First-principles data

## rhombohedral Hg$_4$Mg$_2$Te$_7$Zn (R3m)
mBEEF results
remark: doubtful: it includes the strain energy of another functional's geometry
ΔH$_f$: -0.50 eV/atom

## monoclinic C$_2$H$_4$P$_4$ (Cc)
rVV10 results
mean radius of the first coordination shell around the phosphorus site: 1.974 Å

## tetragonal Al$_2$Ba$_3$O$_6$ (I4/mmm)
SevenNet-0 (machine-learned potential) results
min. optical phonon freq. at Γ (imag. as negative): 68.12 1/cm

## tetragonal InN$_4$PZn$_2$ (I$\bar{4}$)
MACE-MPA-0 (machine-learned potential) results
Voigt–Reuss–Hill shear modulus: 74.04 GPa
Hill Young's modulus E$_H$: 189.6 GPa
elastic stiffness coefficient c$_{11}$: 214.0 GPa
elastic stiffness coefficient c$_{12}$: 108.3 GPa
elastic stiffness coefficient c$_{13}$: 113.9 GPa
elastic stiffness coefficient c$_{33}$: 194.1 GPa

## tetragonal LiNaO$_4$W (I$\bar{4}$)
HSE results
average volume per atom: 16.4 Å³/atom

## rhombohedral AsFe$_2$I (R3m), under an applied pressure of 6 GPa
DFT-LDA results
total magnetic moment per atom: 0.24 μB/atom

## monoclinic FeIr$_4$ (C2/m), under an applied pressure of 8 GPa
CHGNet 0.3.0 (machine-learned potential) results
average volume per atom: 13.5 Å³/atom

## potarite (PdHg) (P4/mmm)
rSCAN results
DOS within ~0.2 eV of E$_F$: 0.262 states/eV per atom
Fermi velocity averaged over the Fermi surface: 10.21 10⁵ m/s

## trigonal MoN$_2$Zn (P$\bar{3}$m1)
HISS results
calculated bandgap: 0.00 eV

## trigonal C$_3$N$_3$Ta$_4$V$_2$ (P3m1)
GGA-PBEsol results
bulk modulus: 325 GPa

## monoclinic Cu$_3$Ir (C2/m), in the IrNi$_3$ lattice
r²SCAN results
mean nearest-neighbour (NN) spacing: 2.512 Å
Cu-site bond length averaged over the 12 nearest neighbours: 2.545 Å

## orthorhombic CoNi$_{14}$Pt (Amm2)
r²SCAN results
average volume per atom: 10.9 Å³/atom

## tetragonal CMo$_2$PrSi$_2$ (P4/mmm), (001) plane strained biaxially by -1.5%
GGA-PBEsol results
average volume per atom: 15.5 Å³/atom
expt.: unstrained CMo2PrSi2 (P4/mmm): volume = 16.01 Å³/atom (295 K, diffraction)

## PtPd2Au (P4/mmm)
EAM (force field) results
elastic stiffness coefficient c$_{44}$: 60.46 GPa
Poisson's ratio from the Hill-averaged bulk and shear moduli: 0.392
longitudinal sound velocity v$_l$ (polycrystalline): 4.050 km s⁻¹
aggregate shear-wave velocity V$_S$: 1.709 km s⁻¹
θ$_D$ from elastic constants: 231.8 K

## H4MnO2F2 (C2/m), on the lattice of H4CuO2F2
rev-vdW-DF2 results
threshold energy for strong absorption (10 per micrometer): 5.787 eV
R(589 nm): 5.467 %
real part of the complex refractive index at 589 nm: 1.610
Im(ñ) at 589 nm: 0.005
real part of the complex refractive index at 193 nm: 1.617
Im(ñ) at 193 nm: 0.311

## Ce2TiO6 (P-3m1)
GGA-PBEsol results
remark: without LO-TO splitting
highest phonon wavenumber at q = 0 (without LO–TO splitting): 592 1/cm

## Co2Ir2CuRu2 (Pm)
r²SCAN results
ΔH$_f$: 0.16 eV/atom

## rhombohedral CH$_6$BF$_4$N$_3$ (R3m)
HSE06+D3 results
remark: doubtful
hole conductivity effective mass (directional harmonic mean): 3.909 m0

## Hf4C3O (R-3m)
BEEF-vdW results
average volume per atom: 12.5 Å³/atom

## monoclinic HgNaSe (C2/m), uniaxial [001] strain of -1%
GGA-PBEsol results
calculated bandgap: 1.17 eV

## monoclinic Ba$_3$MoO$_6$ (C2/m), applied [100]–[010] shear of +4.5%
SCAN0 results
calculated minimum vertical band gap: 4.740 eV

## post-perovskite iron sesquioxide (Cmcm)
MS-B86bl results
max. atomic spin moment m$_s$: 3.996 Bohr magnetons
expt.: Fe2O3 (α, R-3c): ordered moment = 4.9 μB (for Fe, 4.2 K)

## tetragonal Au$_6$NiPd (I4/mmm), (001) plane strained biaxially by +2%
vdW-DF3-opt1 results
DOS within ~0.2 eV of E$_F$: 0.427 states/eV per atom

## cubic AgPd$_2$Zn (Fm$\bar{3}$m), in the MgPd$_2$Zn lattice
HSEsol results
DOS within ~0.2 eV of E$_F$: 0.127 states/eV per atom